crystal & symmetry & system & method & remark & result & lab value \\
\hline
Sr$_2$Fe$_2$OS$_2$F$_2$ & I4/mmm & - & PW91 & - & density of states within about 0.2 eV of the Fermi energy 0.446 states/eV per atom; near-E$_F$ spin polarization -15.27 %; largest on-site spin moment 2.926 μ_B & ordered moment = 3.3 μB (for Fe, give or take 0.1, taking the structure to be a non-collinear two-k one, at 12 to 20 K, by neutron diffraction, on a powder) \\
tsumoite (bismuth monotelluride) & - & -0.8% isotropic strain within the (0001) plane & PET-MAD-S 1.6+D3(BJ) (machine-learned potential) & - & strain-induced change in total energy 0.627 meV/atom; average in-plane normal stress (+ tensile, − compressive) -0.377 GPa & - \\
Sr$_2$FeOsO$_6$ & P4/mmm & P4/mmm atomic arrangement with 33% mixed pairs & r2SCAN & - & near-E$_F$ spin polarization 11.99 % & - \\
NaBi & P4/mmm & at 1 GPa & PBE & - & calculated VBM–CBM gap 0.00 eV & NaBi (L1_0, P4/mmm) at ambient pressure: band gap = 0 eV (a metal, no gap) \\
MoVS$_3$Se & P3m1 & -3.6% isotropic strain within the (0001) plane & PBE+D3(BJ) & - & density of states within about 0.2 eV of the Fermi energy 0.430 states/eV per atom; near-E$_F$ spin polarization -18.43 %; largest on-site spin moment 0.520 μ_B; strain-induced change in total energy 36.33 meV/atom; average in-plane normal stress (+ tensile, − compressive) -9.615 GPa & - \\
Ba2LaO6Ru & #2 & +1% uniaxial strain along [100] & WC & - & largest on-site spin moment 1.861 μ_B & unstrained Ba2LaO6Ru (P-1): ordered moment = 1.96 μB (powder, for Ru, neutron diffraction) \\
rock salt lead(II) telluride & Fm$\bar{3}$m & uniaxial strain ε = +1% along [001] & GW (G0W0 from PBE) & - & calculated VBM–CBM gap 1.17 eV & unstrained PbTe (Fm-3m): band gap = 0.32 eV (direct) \\
Ga$_4$AlBP$_6$ & Cm & - & MACE-MPA-0 (machine-learned potential) & - & formation energy -0.32 eV atom⁻¹ & - \\
wurtzite gallium(III) arsenide & P6$_3$mc & - & PBE & - & V/N 23.7 Å^3/atom & GaAs (F-43m): volume = 22.59 Å³/atom (diffraction) \\
Mg$_2$CrMoO$_8$ & I$\bar{4}$m2 & - & PBE & doubtful & formation energy -2.18 eV atom⁻¹ & - \\
BaTiO3 & Pm & +1.5% biaxial strain in the (001) plane, other dimensions held & PBEsol & doubtful & calculated smallest direct gap 2.142 eV & unstrained BaTiO3 (P4mm): smallest direct gap = 3.05 eV (298 K, optical absorption) \\
ordered Hf$_{0.25}$Ti$_{0.75}$N & P4/mmm & +0.5% isotropic strain within the (001) plane & SevenNet-0 (machine-learned potential) & - & strain-induced change in total energy 1.098 meV/atom; average in-plane normal stress (+ tensile, − compressive) 3.411 GPa & - \\
YScN$_2$ & P4/mmm & -4.5% strain along the [100] axis, no transverse cell relaxation & PET-OMat-S (machine-learned potential) & - & strain-induced change in total energy 31.33 meV/atom; σ (uniaxial, tension positive) -17.62 GPa & - \\
LaLi & Pm$\bar{3}$m & - & r2SCAN & - & V/N 30.1 Å^3/atom & - \\
B1 strontium sulphide & - & - & PBEsol & without LO-TO splitting & maximum zone-center phonon frequency (no LO-TO splitting) 185 cm⁻¹ & zone-centre TO phonon = 185 cm⁻¹ \\
SrCu$_2$S$_2$ & I4/mmm & at the lattice parameters of BaCu$_2$S$_2$ & PET-OMat-S (machine-learned potential) & - & bulk modulus B 51 GPa & - \\
MgSnO$_3$ (magnesium metastannate) & R32 & - & r2SCAN & - & CBM effective mass 0.29 m0 & - \\
trigonal HfO6SnZr & #156 & - & SCAN & doubtful: it includes the strain energy of another functional's geometry & formation energy -3.09 eV atom⁻¹ & - \\
ordered Sn$_{0.125}$Si$_{0.875}$C & R3m & - & revTPSS & - & calculated VBM–CBM gap 0.41 eV & - \\
hexagonal close-packed iridium & - & +2% (0001) biaxial strain, out-of-plane dimension fixed & PBEsol & - & frequency of the lowest Γ-point optical mode (negative values denote imaginary frequencies) 120.7 cm⁻¹ & - \\
β-quartz GeO2 & P6222 & - & LDA & - & ρ$_{calc}$ 3.597 g/cm^3; avg. NN distance r$_{NN}$ 1.725 Å; unit-cell parameter a 5.337 Å; unit cell dimension c 5.876 Å; Ge-site bond length averaged over the 4 nearest neighbours 1.725 Å & GeO2 (phase not stated): density = 4.28 g/cm³ \\
HfGe$_4$SiN$_8$ & C2/m & uniaxial strain ε = -2.25% along [001] & PBE & - & direction-averaged hole mass m$_h$ (harmonic mean) 0.489 m0 & - \\
Nowotny–Juza lithium zinc nitride & - & -0.8% isotropic strain within the (110) plane & PBEsol & - & V/N 9.5 Å^3/atom & unstrained LiZnN (F-43m): volume = 9.67 Å³/atom (diffraction) \\
Ti3V2Si3 & P63/mcm & - & PBE & - & density of states within about 0.4 eV of the Fermi energy 0.701 states/eV per atom & - \\